CsH5I2O6F4 (P21/c): theory against experiment

### Volume
| source | value | notes |
|---|---|---|
| DFT (r2SCAN) | 13.77 Å³/atom | calculated |
| expt. | 13.66 Å³/atom | 296 K, diffraction |